Relaxed structures from a DFT study of Ge (Fd-3m) with Cd on 0.781% of the Ge sites (3.4×10²⁰ cm⁻³); periodic array of neutral dopants, at the undoped r2SCAN lattice

They can include metastable forms, forms that only their symmetry keeps from distorting, and reference structures, such as a clean host or a free molecule. Many lattices were held, and may come from another functional.

A doped cell (1 Cd and 127 Ge atoms), relaxed in r2SCAN on the undoped crystal's lattice:
128
Lattice="0 11.353 11.353 11.353 0 11.353 11.353 11.353 0" pbc="T T T"
Ge 0.718 0.69 0.718
Ge 3.544 3.545 0.707
Ge 6.389 6.39 0.707
Ge 9.243 9.216 0.718
Ge 3.548 0.71 3.548
Ge 0.707 3.545 3.544
Ge 3.548 6.386 3.548
Ge 9.223 6.386 3.548
Ge 6.389 9.227 3.544
Ge 12.061 9.225 3.545
Ge 9.224 12.063 3.541
Ge 6.389 3.545 3.552
Ge 4.968 4.966 4.968
Ge 7.803 7.803 4.965
Ge 10.642 10.645 4.965
Ge 13.484 13.484 4.965
Ge 6.377 0.69 6.377
Ge 3.552 3.545 6.389
Ge 9.243 3.557 6.377
Ge 0.707 6.39 6.389
Ge 6.389 6.382 6.389
Ge 12.061 6.383 6.387
Ge 3.544 9.227 6.389
Ge 9.225 9.222 6.384
Ge 14.903 9.225 6.387
Ge 6.384 12.063 6.384
Ge 12.065 12.062 6.384
Ge 9.224 14.903 6.384
Ge 7.807 4.956 7.807
Ge 4.965 7.803 7.803
Ge 10.642 7.804 7.807
Ge 7.804 10.642 7.804
Ge 13.483 10.645 7.807
Ge 10.645 13.483 7.804
Ge 16.33 13.48 7.807
Ge 13.484 16.322 7.803
Cd 9.224 0.71 9.224
Ge 6.377 3.557 9.243
Ge 12.071 3.557 9.205
Ge 3.548 6.386 9.223
Ge 9.224 6.379 9.224
Ge 14.901 6.386 9.225
Ge 0.718 9.216 9.243
Ge 6.384 9.222 9.225
Ge 12.065 9.222 9.224
Ge 17.73 9.216 9.205
Ge 3.541 12.063 9.224
Ge 9.224 12.063 9.224
Ge 14.907 12.063 9.224
Ge 6.384 14.903 9.224
Ge 12.065 14.903 9.225
Ge 9.224 17.746 9.224
Ge 10.642 4.956 10.642
Ge 7.807 7.804 10.642
Ge 13.484 7.803 10.646
Ge 4.965 10.645 10.642
Ge 10.645 10.642 10.645
Ge 16.33 10.645 10.642
Ge 7.804 13.483 10.645
Ge 13.483 13.48 10.642
Ge 10.642 16.321 10.642
Ge 16.309 16.331 10.641
Ge 13.493 19.147 10.641
Ge 19.115 13.525 10.686
Ge 9.205 3.557 12.071
Ge 6.387 6.383 12.061
Ge 12.06 6.382 12.06
Ge 3.545 9.225 12.061
Ge 9.224 9.222 12.065
Ge 14.905 9.227 12.06
Ge 6.384 12.062 12.065
Ge 12.065 12.063 12.065
Ge 17.73 12.082 12.071
Ge 9.225 14.903 12.065
Ge 14.903 14.9 12.061
Ge 12.061 17.742 12.061
Ge 13.48 4.966 13.48
Ge 10.646 7.803 13.484
Ge 16.321 7.806 13.48
Ge 7.807 10.645 13.483
Ge 13.484 10.641 13.484
Ge 19.16 10.645 13.471
Ge 4.965 13.484 13.484
Ge 10.642 13.48 13.483
Ge 16.309 13.479 13.493
Ge 21.995 13.48 13.471
Ge 7.803 16.322 13.484
Ge 13.48 16.318 13.48
Ge 19.161 16.331 13.493
Ge 10.641 19.147 13.493
Ge 16.322 19.16 13.48
Ge 13.493 21.999 13.493
Ge 9.225 6.386 14.901
Ge 6.387 9.225 14.903
Ge 12.06 9.227 14.905
Ge 9.224 12.063 14.907
Ge 14.901 12.062 14.901
Ge 12.061 14.9 14.903
Ge 17.74 14.9 14.898
Ge 14.901 17.739 14.901
Ge 13.48 7.806 16.321
Ge 10.642 10.645 16.33
Ge 16.318 10.641 16.318
Ge 7.807 13.48 16.33
Ge 13.493 13.479 16.309
Ge 19.16 13.48 16.318
Ge 10.641 16.331 16.309
Ge 16.322 16.318 16.322
Ge 21.999 16.322 16.318
Ge 19.161 19.147 16.309
Ge 13.48 19.16 16.322
Ge 16.309 21.999 16.309
Ge 9.205 9.216 17.73
Ge 12.071 12.082 17.73
Ge 14.898 14.9 17.74
Ge 17.74 17.742 17.74
Ge 10.686 13.525 19.115
Ge 19.115 21.953 19.115
Ge 13.471 10.645 19.16
Ge 16.318 13.48 19.16
Ge 13.493 16.331 19.161
Ge 19.16 16.321 19.16
Ge 16.309 19.147 19.161
Ge 21.995 19.169 19.16
Ge 13.471 13.48 21.995
Ge 16.318 16.322 21.999
Ge 19.16 19.169 21.995
Ge 22.039 21.953 22.039
